First-principles data

## AlPt₃ [Pm-3m], at the lattice parameters of Pt₃Ni
DFT-PBE results
remark: without LO-TO splitting
highest phonon wavenumber at q = 0 (without LO–TO splitting): 227 cm⁻¹

## Hg2SeTe [P3m1], on the lattice of Cd2SeTe
Stillinger-Weber (force field) results
remark: without LO-TO splitting
highest phonon wavenumber at q = 0 (without LO–TO splitting): 207 cm⁻¹

## CaCdF₄ [Cmmm]
PET-MAD-S 1.6 (machine-learned potential) results
remark: without LO-TO splitting
highest phonon wavenumber at q = 0 (without LO–TO splitting): 451 cm⁻¹

## AlCoIrNb [P4mm]
DFT-PBEsol results
remark: without LO-TO splitting
highest phonon wavenumber at q = 0 (without LO–TO splitting): 353 cm⁻¹

## Al₈C₃Ge₃ [C2/m]
SevenNet-0 (machine-learned potential) results
remark: doubtful: it relaxed to a cell whose proportions differ from the given one's by over 8%; without LO-TO splitting
highest phonon wavenumber at q = 0 (without LO–TO splitting): 665 cm⁻¹

## GaAs
revPBE results
remark: without LO-TO splitting
highest phonon wavenumber at q = 0 (without LO–TO splitting): 251 cm⁻¹
measured: highest zone-centre phonon 268.2 cm⁻¹ (far-infrared ellipsometry)

## ordered Rb₀.₅K₀.₅Cl [P4/mmm], under uniaxial strain of +1.5% in the [100] direction, other dimensions fixed
DFT-r2SCAN results
remark: without LO-TO splitting
highest phonon wavenumber at q = 0 (without LO–TO splitting): 148 cm⁻¹

## InTh₂ [I4/mcm]
DFT-PBEsol results
remark: without LO-TO splitting
highest phonon wavenumber at q = 0 (without LO–TO splitting): 169 cm⁻¹

## Co4InBi [P-6m2]
MACE-MPA-0 (machine-learned potential) results
remark: without LO-TO splitting
highest phonon wavenumber at q = 0 (without LO–TO splitting): 230 cm⁻¹

## TaNbC2 [P-6]
PET-MAD-S 1.6 (machine-learned potential) results
remark: without LO-TO splitting
highest phonon wavenumber at q = 0 (without LO–TO splitting): 780 cm⁻¹

## ZrAlCN [P4/mmm], -1.5% (001) biaxial strain
DFT-PBE results
remark: without LO-TO splitting
highest phonon wavenumber at q = 0 (without LO–TO splitting): 576 cm⁻¹

## VN [Fm-3m]
GFN1-xTB (tight binding) results
remark: without LO-TO splitting
highest phonon wavenumber at q = 0 (without LO–TO splitting): 350 cm⁻¹

## GaIn₂As₃ [I-4m2], -2.4% (001) biaxial strain
PET-OMat-S (machine-learned potential) results
remark: without LO-TO splitting
highest phonon wavenumber at q = 0 (without LO–TO splitting): 239 cm⁻¹

## α-Mg, at 8 GPa
DFT-PBE results
remark: without LO-TO splitting
highest phonon wavenumber at q = 0 (without LO–TO splitting): 306 cm⁻¹
measured: Mg (hcp, P63/mmc) at ambient pressure: highest zone-centre phonon 7.23 THz (290 K, Γ3+ mode, from force-constant fit to measured phonon data)

## Mg4Zn3O7 [C2/m], C2/m order with 52% unlike pairs
MACE-MPA-0 (machine-learned potential) results
remark: without LO-TO splitting
highest phonon wavenumber at q = 0 (without LO–TO splitting): 544 cm⁻¹

## InBr [Cmcm]
rev-vdW-DF2 results
remark: without LO-TO splitting
highest phonon wavenumber at q = 0 (without LO–TO splitting): 95 cm⁻¹